[vdW-DF-cx] tetralithium silicate [Cmcm], in the Li4GeO4 lattice: calculated smallest direct gap = 5.032 eV
[PET-OMat-S (machine-learned potential)] Ga6AlSb7 [R3m]: formation energy = -0.14 eV/atom
[PBEsol] ZrHfO4 [C2]: electron effective mass = 0.69 m_e
[MACE-MPA-0 (machine-learned potential)] Ta3Nb3Si4 [Amm2]: formation energy = -0.63 eV/atom
[PBE+D3(BJ)] ZnHgI4 [P-4m2], +1.2% biaxial strain parallel to (001) (remark: without LO-TO splitting): highest zone-center phonon = 188 cm-1
[HSEsol] CdZnO2 [Cm], P = 12 GPa: calculated smallest direct gap = 1.528 eV
[PBEsol] InAlO3, 2D slab: calculated smallest direct gap = 1.616 eV
[SCAN] PbSrZr2O6 [P4/mmm] (remark: doubtful): hole mass (harmonic mean over directions) = 1.520 m_e
[PET-MAD-S 1.6 (machine-learned potential)] HgMgSeTe [R3m] (remark: without LO-TO splitting): highest zone-center phonon = 249 cm-1
[r2SCAN] gamma-copper monobromide: electron effective mass = 0.19 m_e [observed: electron mass 0.2 m_e (zincblende)]
[PBE] NbMo7N8 [P3m1]: density of states within about 0.4 eV of the Fermi level = 0.444 states/eV per atom
[PBEsol] GeSi2N4 [P21/m]: volume = 11.1 Å³/atom
[PBEsol] Ni6Ge2P [P-62m], at 2 GPa: volume = 11.2 Å³/atom
[LDA] TiWO5 [Pmn21]: calculated smallest direct gap = 1.422 eV
[HSE06] Ge3SiO8 [C2/m]: calculated smallest direct gap = 3.800 eV
[PBEsol] LaScFe4 [F-43m], +3% uniaxial deformation along [001], cell otherwise fixed (remark: doubtful): energy relative to the unstrained cell = 5.027 meV/atom
[r2SCAN+D3(BJ)] elemental magnesium [Im-3m]: density of states within about 0.2 eV of the Fermi level = 0.374 states/eV per atom, mean Fermi velocity = 11.14 10⁵ m/s
[PBE+U] Sr6Gd2W3O18 [R-3m]: largest spin moment on one atom = 6.830 μB
[PBEsol] LiFeP [P4/nmm]: density of states within about 0.2 eV of the Fermi level = 0.523 states/eV per atom
[HSE06] WMoSe2Te2 [P-6m2], -2.25% biaxial strain parallel to (0001): calculated smallest direct gap = 1.212 eV
[PBEsol] Mg4Zn4S5Se3 [R3m]: hole mass (harmonic mean over directions) = 0.430 m_e
[EAM (force field)] L12 TaCo3, +1.5% biaxial strain parallel to (110): volume = 12.5 Å³/atom [observed: unstrained TaCo3 (Pm-3m): volume 12.36 Å³/atom (diffraction)]
[PBEsol] YAl2Ge2 [P-3m1]: density of states within about 0.2 eV of the Fermi level = 0.306 states/eV per atom
[PBE] Na2ZnHfO4 [C2/m]: electron effective mass = 0.36 m_e
[r2SCAN+rVV10] Al2SeS [P-6m2], -2.25% biaxial strain parallel to (0001): calculated band gap = 1.70 eV
[PBEsol] MoC2 [I4/mmm]: volume = 9.0 Å³/atom
[PBEsol] MnBiSbS4, 2D slab: electron affinity = 4.88 eV
[revTPSS] ScNbO4 [P-4m2]: calculated smallest direct gap = 2.195 eV [observed: ScNbO4 (P2/c): optical gap 4.8 eV (from a fit with excitons, not a Tauc plot, at room temperature, by diffuse reflectance, on a powder)]
[WC] PdPtS2 [P-3m1]: density of states within about 0.2 eV of the Fermi level = 0.417 states/eV per atom, mean Fermi velocity = 3.721 10⁵ m/s
[PBE] SnSi2O6 [C2]: lattice constant a = 9.352 Å, lattice constant b = 4.963 Å, lattice constant c = 5.760 Å, density = 3.365 g/cm³, mean distance to the nearest neighbour = 1.667 Å, β of the conventional cell = 90.76 °
[GFN1-xTB (tight binding)] GaAl2PAs2 [Cm]: volume = 22.1 Å³/atom
[HSE06@PBE] Ge3SSe2 [P-3m1] (remark: doubtful: the step to a band edge, which was taken from another method's bands, may not hold here): calculated band gap = 0.00 eV